Calculated properties

| crystal | space group | case | theory | remark | result | measured |
|---|---|---|---|---|---|---|
| In₂TeS | Ima2, no. 46 | +1.2% biaxial strain in the (001) plane | hybrid DFT (HSE06) | - | calculated band gap 0.46 eV | - |
| Cu₃IrCd₈ | Pm3̄m, no. 221 | - | r2SCAN+SOC | - | volume 20.3 Å³/atom | - |
| SrZn₅ | F4̄3m, no. 216 | on the lattice of SrAg5 | HISS | - | calculated band gap 0.00 eV | - |
| chlorothiazide form I (C₇H₆ClN₃O₄S₂) | - | +1.5% biaxial strain in the (001) plane, other dimensions held | DFT-LDA | doubtful | hole mass (harmonic mean over directions) 6.851 m_e | - |
| CoFe | C2/m, no. 12 | -1.5% biaxial strain in the (001) plane | DFT (PBEsol) | - | volume 9.7 Å³/atom | unstrained CoFe (Pm-3m): volume 11.66 Å³/atom (diffraction) |
| Zn5CdSiO8 | Immm | - | WC | doubtful: it includes the strain energy of another functional's geometry | formation energy -1.56 eV/atom | - |
| Na₂LiNiH₆ | Fm3̄m, no. 225 | at 3 GPa | MACE-MPA-0 (machine-learned potential) | - | volume 8.6 Å³/atom | - |
| Zr₂Sn₃Se₁₀ | C2/m, no. 12 | -0.8% uniaxial strain along [010] | r2SCAN+D3(BJ) | - | volume 26.1 Å³/atom | - |
| In₂BiSe | P4/mmm, no. 123 | - | HISS | - | volume 27.4 Å³/atom | - |
| CaH₂ (calcium hydride) | Fm3̄m, no. 225 | +1% biaxial strain in the (001) plane | mBEEF | - | calculated band gap 1.27 eV | - |
| VAu₄ | C2/m, no. 12 | -1.6% biaxial strain in the (001) plane | hybrid DFT (HSE06) | - | density of states within about 0.4 eV of the Fermi level 0.227 states/eV per atom; largest spin moment on one atom 2.554 μB; energy relative to the unstrained cell 4.311 meV/atom; mean in-plane stress, positive in tension -2.644 GPa | unstrained VAu4 (I4/m): ordered moment 1 μB (for V, pulsed-field magnetization) |
| CaBr₂ (calcium bromide) | R3̄m, no. 166 | on the lattice of SrBr2 | r2SCAN0 | - | calculated band gap 6.28 eV | - |
| Fe₁₃CoIr₂ | P4/mmm, no. 123 | - | DFT (r2SCAN) | - | formation energy -0.12 eV/atom | - |
| HfS2 | Pca21 | - | hybrid DFT (HSE06) | - | formation energy -1.59 eV/atom | - |
| W₂Nb₂C₃ | C2/m, no. 12 | - | DFT (r2SCAN) | - | mean distance from the W site to its 4 nearest neighbours 2.140 Å | - |
| CeSn | P6₃/mmc, no. 194 | - | DFT (PBEsol) | doubtful | density of states within about 0.2 eV of the Fermi level 3.763 states/eV per atom | - |